Q: What does DFT-HSE06 give for Ir₇Mn₂ (P-31m, trigonal) (remark: not the ground state)?
A: The calculated bandgap energy is 0.00 eV.

Q: What does DFT (LDA) give for FeNb₂S₆ (Cm, monoclinic) (uniaxial strain ∥ [010]: +0.8%)?
A: The calculated smallest direct gap is 1.133 eV.

Q: What does DFT-PBEsol give for MnIrCoPb (F-43m, cubic) (remark: without LO-TO splitting)?
A: The maximum zone-center phonon frequency (no LO-TO splitting) is 196 cm^-1.

Q: What does LAK give for Ni₂InCuSn₄ (P-3m1, trigonal) (fixed Ni₂PdCuSn₄ cell)?
A: The density of states within about 0.2 eV of the Fermi energy is 0.356 states/eV per atom.

Q: What does BLYP give for TaNb₂W₄Ti (R-3m, rhombohedral)?
A: The density of states within about 0.2 eV of the Fermi energy is 0.877 states/eV per atom.

Task: estimate the DFT (LDA) result for C₁₀H₈N₂ (P2₁/c, monoclinic) (P = 1.5 GPa).
Answer: CBM effective mass 4.78 m_e

Task: estimate the DFT-HSE06 result for W5Mn3 (I4/mmm) (remark: doubtful; without LO-TO splitting).
Answer: maximum zone-center phonon frequency (no LO-TO splitting) 239 cm^-1

Q: What does HSE06+D3 give for C2H4N2Te2 (P21/c) (remark: doubtful)?
A: The hole effective mass mh* harmonically averaged over directions is 1.055 m_e.

Task: estimate the MACE-MPA-0 (machine-learned potential) result for Sc₂FeCo₃ (R-3m, rhombohedral) (biaxial ε∥ = +0.8%, (0001) plane).
Answer: V/N 14.0 Å³/atom

Q: What does DFT-r2SCAN give for Rb₂SBr₄ (I4/mmm, tetragonal)?
A: The calculated smallest direct gap is 2.162 eV.

Task: estimate the MACE-MPA-0 (machine-learned potential) result for TlAs2 (P6/mmm).
Answer: V/N 23.6 Å³/atom

Task: estimate the PBEsol+DMFT result for Fe₃CoN₄ (P-43m, cubic) (biaxial ε∥ = +1.5%, (001) plane).
Answer: largest paramagnetic-state d-shell local moment at long times 0.296 μ_B, largest instantaneous d-shell magnetic moment 1.856 μ_B and quasiparticle mass enhancement 1/Z 1.441

Q: What does DFT-r2SCAN give for In₂Al₃AsP₄ (R3m, rhombohedral) (biaxial ε∥ = -0.8%, (0001) plane)?
A: The hole effective mass mh* harmonically averaged over directions is 0.298 m_e, the strain-induced change in total energy is 1.557 meV atom⁻¹ and the mean in-plane stress σ∥ (positive = tensile) is -1.371 GPa.

Q: What does DFT-PBEsol give for Sc₆Ru₃Pd₂ (Immm, orthorhombic)?
A: The density of states within about 0.4 eV of the Fermi energy is 0.513 states/eV per atom.

Q: What does DFT-HSE06 give for Sr2Ni3O8 (C2/m)?
A: The V/N is 12.0 Å³/atom.

Q: What does DFT-HSE06 give for TiNi₆Al (Pmm2, orthorhombic)?
A: The calculated bandgap energy is 0.00 eV.

Q: What does DFT-HSE06 give for Ni₂CoCuSn₄ (P-3m1, trigonal) (fixed Ni₂AuCuSn₄ cell)?
A: The density of states within about 0.2 eV of the Fermi energy is 0.448 states/eV per atom.

Task: estimate the DFT (LDA) result for P (Pa-3) (at 6 GPa) (remark: doubtful).
Answer: density of states within about 0.4 eV of the Fermi energy 0.329 states/eV per atom

Task: estimate the r2SCAN+rVV10 result for MnB (I4₁/amd, tetragonal).
Answer: V/N 8.3 Å³/atom
Experiment gives MnB (Pnma) a volume of 8.59 Å³/atom (300 K, diffraction).

Task: estimate the DFT (LDA) result for Hf₃Te₂Se (R32, rhombohedral).
Answer: VRH shear modulus G 72.66 GPa, VRH Young's modulus 183.7 GPa, c11 181.2 GPa, c12 80.29 GPa, c13 108.7 GPa and c33 233.4 GPa

Q: What does DFT-PBEsol give for AuTaF6 (P42/mcm)?
A: The mean high-frequency relative permittivity is 3.023, the static refractive index n(0) averaged over directions is 1.739 and the min. optical phonon freq. at Γ (imag. as negative) is -63.37 cm^-1.

Q: What does DFT-PBEsol give for Cu₃NbSeTe₃ (R3m, rhombohedral)?
A: The min. optical phonon freq. at Γ (imag. as negative) is 59.13 cm^-1, the mean high-frequency relative permittivity is 9.953 and the static refractive index n(0) averaged over directions is 3.155.

Task: estimate the PET-OMat-S (machine-learned potential) result for YSc₂AlN₄ (Cm, monoclinic) (remark: without LO-TO splitting).
Answer: maximum zone-center phonon frequency (no LO-TO splitting) 630 cm^-1

Q: What does vdW-DF-cx give for SrCuO₂ (Cmmm, orthorhombic) (fixed SrAgO₂ cell)?
A: The density of states within about 0.2 eV of the Fermi energy is 0.601 states/eV per atom.